First-principles data

MgCu2-type Al2Gd was studied in vdW-DF-cx, where its isotropic modulus of rigidity equals 63.5 GPa, its isotropic Young's modulus equals 150 GPa, its isotropic Poisson ratio ν equals 0.185, its C11 equals 170 GPa, its C12 equals 34.1 GPa and its C13 equals 34.1 GPa. In the lab, Al2Gd (Fd-3m) shows a C11 of 161 GPa and a C12 of 34.92 GPa (4 K, measured elastic constants). Bi2Ca (Cmcm, No. 63) was studied in revPBE, where its ΔHf equals -0.52 eV per atom. spinel Co3O4 was studied in optB88-vdW, where its ΔHf equals -1.28 eV per atom. When Co3O4 (Fd-3m) is measured, the formation enthalpy is -891 kJ/mol. Bi2MoO6 (P21/c, No. 14) was studied in r2SCAN+D4, where its volume per atom equals 15.0 Å3/atom. Measurements on Bi2MoO6 (Pca21) find a volume of 13.62 Å³/atom (diffraction). o-B3Ni4 was studied in MACE-MPA-0 (a learned potential that was trained on PBE), at its own relaxed structure and not DFT's, where its ΔHf equals -0.28 eV per atom. When it is measured, the formation enthalpy is -179.1 kJ/mol (orthorhombic, 298 K). SrSeO4 (P21/c) was studied in DFT (PBE), where its cell length a equals 6.961 Å, its b lattice parameter equals 7.474 Å and its c-axis length equals 8.761 Å. Experiment gives it b = 7.34 Å (single crystal, single-crystal X-ray diffraction, on the paper's own axes). wurtzite-derived N2SiZn was studied in B3LYP, where its computed direct band gap equals 5.44 eV. Within vdW-DF3-opt2, hexagonal B2Re is found to have an isotropic modulus of rigidity of 275 GPa, an isotropic Young's modulus of 652 GPa, an isotropic Poisson ratio ν of 0.184, a C11 of 647 GPa, a C12 of 162 GPa and a C13 of 128 GPa. In experiments on it, the shear modulus is 276 GPa (polycrystal, 300 K, resonant ultrasound spectroscopy), the Young's modulus is 712 GPa, the Poisson's ratio is 0.21 (hexagonal B2Re type, 295 K, resonant ultrasound spectroscopy), the C11 is 674 GPa (hexagonal B2Re type, 295 K, resonant ultrasound spectroscopy), the C12 is 192 GPa (hexagonal B2Re type, 295 K, resonant ultrasound spectroscopy) and the C13 is 185 GPa (295 K, resonant ultrasound spectroscopy). Within r2SCAN+rVV10, EuGe3Ir (I4mm, No. 107) is found to have a C33 of 181 GPa, a C44 of 45.2 GPa and a C66 of 47.1 GPa. Within vdW-DF3-opt2, rock-salt FRb (Fm-3m, No. 225) is found to have a longitudinal sound speed of 3.61 km s⁻¹, a S-wave velocity VS of 1.97 km s⁻¹ and a TD of 226 K. As measured, it has a longitudinal speed of sound of 3.416 km/s (rock salt, 295 K, Hill average of single-crystal constants, ultrasonic pulse), a transverse speed of sound of 1.828 km/s (rock salt, 295 K, Hill average of single-crystal constants, ultrasonic pulse) and a Debye temperature of 224 K (from elastic constants). olivine LiMgO4P was studied in r2SCANh, where its computed direct band gap equals 7.47 eV. Within DFT (PBE), chalcopyrite GeMnP2 (remark: in its own antiferromagnetic order) is found to have a magnetic moment of 0.00 Bohr magnetons per atom. Within HSE06 hybrid DFT, chalcopyrite AgFeSe2 (I-42d, No. 122) is found to have a Fe spin moment of 3.73 μB. CeRu4Sb12 (Im-3, No. 204) was studied in PBE+D3, where its cell length a equals 9.261 Å. As measured, it has a = 9.266 Å (X-ray diffraction). BrIn (Cmcm, No. 63) was studied in r2SCANh, where its volume per atom equals 32.8 Å3/atom. As measured, BrIn (Cmcm) has a volume of 32.67 Å³/atom (diffraction). Within vdW-DF3-opt2, B2S3-I is found to have a ΔHf of -0.42 eV per atom. Experiment gives it a formation enthalpy of -60.3 kcal/mol (298.15 K, crystalline).